Computed values

Formula  Space group  Case  expt.  Theory  Result
CGe₆Si₃  #160  +2% uniaxial strain along [0001]  -  GFN1-xTB (tight binding)  density of states within about 0.2 eV of the Fermi energy 0.120 states/eV per atom
L12-ordered Au₃Cu  -  -  volume 15.76 Å³/atom (diffraction)  PET-MAD-S 1.6 (machine-learned potential)  atomic volume 16 A^3/atom
AsAu₃H₃La₃Sb₂  #146  -  -  PET-MAD-S 1.6 (machine-learned potential)  atomic volume 20 A^3/atom
GaO₅SrTa  #15  -1.5% uniaxial strain along [010]  -  HSE06  computed bandgap energy 5.3 eV
As₄B₂In₃Sb  #44  -  -  PBEsol  atomic volume 23 A^3/atom
CuScSe2  P3m1  -  -  PBEsol+U  atomic volume 20 A^3/atom
Pt2Ti3Si4  P3m1  -  -  HSE06  atomic volume 16 A^3/atom
Nb4Al2CN  P-31m  -  -  PET-OMat-S (machine-learned potential)  bulk elastic modulus 166 GPa
LiScTe₂  #44  -  -  r²SCAN+D3(BJ)  atomic volume 25 A^3/atom
CdPbF6  R-3  -  -  PET-MAD-S 1.6+D3(BJ) (machine-learned potential)  ΔHf -2.1 eV/atom
H₄I₃NSn  #146  -  -  MACE-MPA-0 (machine-learned potential)  atomic volume 28 A^3/atom
GeSe₂  #14  on the lattice of SiSe2  -  rev-vdW-DF2  computed Eg (direct) 1.123 eV
Cu₄Ge₃Sr  #123  -  -  LAK  density of states within about 0.2 eV of the Fermi energy 0.384 states/eV per atom
SiN2  Pa-3  -  -  SCAN+rVV10  computed Eg (direct) 6.339 eV
Cs2LiBiCl6  Fm-3m  -  -  PBEsol  atomic volume 29 A^3/atom
Co₂FeNi₂  #160  +1.5% biaxial strain in the (0001) plane  -  MEAM (force field)  strain energy Es 5.297 meV/atom; average in-plane stress (tensile positive) 4.881 GPa